- NbWNi2B2 (Pmn21, No. 31): PBE volume 10.7 Å^3/atom
- Ba2Sr2Fe4O9 (P4/mmm, No. 123): r2SCAN volume 14.0 Å^3/atom
- Pt2C2O2Cl3 (Cm, No. 8): r2SCAN+D4 volume 19.8 Å^3/atom
- La3ZrSb2As3 (P63/mcm, No. 193): r2SCAN volume 26.6 Å^3/atom
- PdCl2 (P21/c, No. 14): PBE volume 28.5 Å^3/atom; vs measured: PdCl2 (Pnnm): volume = 23.33 Å³/atom (diffraction)
- LaMnNi4 (Cmmm, No. 65): r2SCAN volume 14.8 Å^3/atom
- MgNi4In (F-43m, No. 216): r2SCAN volume 13.1 Å^3/atom
- HfNiSn half-Heusler: r2SCAN volume 18.7 Å^3/atom; vs measured: volume = 18.77 Å³/atom (diffraction)
- CrBeB (Pnma, No. 62): r2SCAN volume 8.0 Å^3/atom
- NiIr2 (P4/mmm, No. 123): r2SCAN volume 13.0 Å^3/atom
- MnHfN2 (P4/mmm, No. 123): r2SCAN volume 10.9 Å^3/atom
- CoTcO3 (C2/c, No. 15): r2SCAN volume 10.5 Å^3/atom